1. Sr3MnN3 [P63/m], (0001) surface, 10.4 Å film: vdW-DF maximum spin magnetic moment on a single atom 1.228 μB
2. ordered In₀.₇₅Ga₀.₂₅As [P4̄m2], substitutional Sn impurity at the In site (site 3 of 3), 1 out of 12: MACE-MPA-0 (machine-learned potential) substitution energy 0.79 eV
3. Ga₃Al₂PSb₄ [R3m], (112̄0) facet, slab thickness = 8.5 Å: DFT (r2SCAN) surface energy 0.55 J/m²
4. beta1-Cu₃Al, substitutional Li impurity at the Cu site (next to 4 Al and 4 Cu), 4.17% Li doping: DFT (r2SCAN) unit-cell parameter a 5.787 Å, mean distance between the dopant and its 8 nearest neighbours 2.525 Å, change in average atomic volume 0.276 %
5. RuNi₈ [I4/mmm]: DFT (r2SCAN) unit-cell parameter a 7.475 Å, c 3.540 Å
6. In3AsSSe2 [Pmn21]: SCAN+rVV10 calculated largest E_g near the Fermi energy 0.438 eV, calculated highest occupied to lowest unoccupied eigenvalue gap 0.438 eV
7. TaNb₂W₃C₃ [P3m1], neutral W vacancy defect (site 1 of 3), vs. pure elements, 36 atoms/cell: hybrid DFT (HSE06) (remark: doubtful: it includes the strain energy of another functional's geometry) ΔE_f 3.78 eV
8. BaSr₂O₃ [Immm]: DFT (LDA) (remark: doubtful: it includes the strain energy of another functional's geometry) heat of formation -2.98 eV atom⁻¹
9. RbIO3 [Pmn21], P substituting for O (2-fold site), 1 in 24: DFT (r2SCAN) net spin magnetization integrated over the cell 1 μB, maximum spin magnetic moment on a single atom 0.497 μB
10. PdSeO3 [C2/m]: optB88-vdW atomic volume 15.1 Å^3/atom [measured: PdSeO3 (P21/m): volume = 15.14 Å³/atom (193 K, diffraction)]
11. ZrRuIn [Cmcm], (001) facet, slab thickness = 11.0 Å: DFT (r2SCAN) density of states N(E) averaged over approximately E_F ± 0.2 eV 0.855 states/eV per atom
12. HfZr₂ [Cmcm], (001) facet, slab thickness = 12.7 Å: GAM E_vac − E_F 4.12 eV
13. AgCu₃ [P4/mmm], (110) facet, slab thickness = 11.4 Å: DFT-PBEsol (remark: doubtful) density of states N(E) averaged over approximately E_F ± 0.2 eV 0.371 states/eV per atom
14. InB₃N₄ [P3m1], (112̄0) facet, slab thickness = 4.1 Å: hybrid DFT (HSE06) surface energy 0.09 J/m²
15. Li₂WF₆ [P3̄1m]: r2SCAN+rVV10 density of states N(E) averaged over approximately E_F ± 0.4 eV 0.896 states/eV per atom
16. ordered GaAs₀.₇₅Sb₀.₂₅ [C222₁], substitutional S impurity at the As site (site 1 of 2), 1 out of 12: DFT (r2SCAN) unit-cell parameter a 11.61 Å, lattice parameter b 11.58 Å, c 5.791 Å, mean distance between the dopant and its 4 nearest neighbours 2.505 Å, change in average atomic volume 0.587 %
17. La2GaTe [R-3m]: hybrid DFT (HSE06) calculated band-gap energy 0.00 eV
18. Cd2Hg2ZnTe5 [I-4m2], (100) surface, 6.8 Å film: DFT (r2SCAN) ionization potential (IP) 5.13 eV
19. Hf₅CuZn₄ [P4/mmm], (101) facet, slab thickness = 9.5 Å: DFT (r2SCAN) density of states N(E) averaged over approximately E_F ± 0.2 eV 0.885 states/eV per atom
20. CsKPdH₂ [I4mm], (110) facet, slab thickness = 12.0 Å: hybrid DFT (HSE06) calculated direct gap E_g,dir 2.101 eV
21. Cu₄Pd₂AuSn [Amm2]: DFT-PBEsol heat of formation -0.18 eV atom⁻¹
22. MnCoGe [P63/mmc]: PET-OMat-S (machine-learned potential) atomic volume 12.3 Å^3/atom
23. Sr2IrGe [Amm2], neutral Sr vacancy (next to 4 Ge and 3 Ir), 32-atom cell, from the pure elements: MACE-MPA-0 (machine-learned potential) ΔE_f 1.98 eV
24. tetragonal SnO, substitutional P impurity at the Sn site, 1 out of 16: r2SCAN+rVV10 unit-cell parameter a 3.790 Å, c 4.701 Å, mean distance between the dopant and its 4 nearest neighbours 1.952 Å, change in average atomic volume -1.546 %
25. MgY₂F₈ [C2/m], (001) facet, slab thickness = 8.6 Å: WC ionization potential (IP) 7.90 eV
26. RuAgO₄ [C2/c], neutral Ru vacancy defect, 24-atom host supercell: hybrid DFT (HSE06) (remark: doubtful: the average over energy may be far from the value at the Fermi level itself, and can even change the other way) density of states N(E) averaged over approximately E_F ± 0.4 eV 0.150 states/eV per atom
27. NiAu₇ [Fm3̄m], neutral Au interstitial, 32-atom simulation cell, Ni-rich chemical potentials: DFT (LDA) (remark: doubtful: it includes the strain energy of another functional's geometry) ΔE_f 0.89 eV
28. Ta₇BiGa₄C₄ [P3̄m1], dopants on mutually distant sites: DFT-PBEsol (remark: doubtful) defect pairing energy (negative when pairing is favourable) -0.237 eV
29. Cd₇ZnS₅Se₃ [P3m1], substitutional I impurity at the Se site (site 1 of 3), 1 out of 9: r2SCAN+D4 substitution energy 1.30 eV
30. Ta₄AlSi [I422], substitutional W impurity at the Ta site, 1 out of 16: PET-OMAD-S (machine-learned potential) substitution energy 0.54 eV
31. La₂Y₂Zn₃Ga [R3m]: WC calculated band-gap energy 0.00 eV
32. PbGeSi₁₄C₄ [P1]: GFN1-xTB (tight binding) energy relative to the composition-weighted average of GeSi₇C₂ and PbSi₇C₂ in their Cm forms -3.728 meV per atom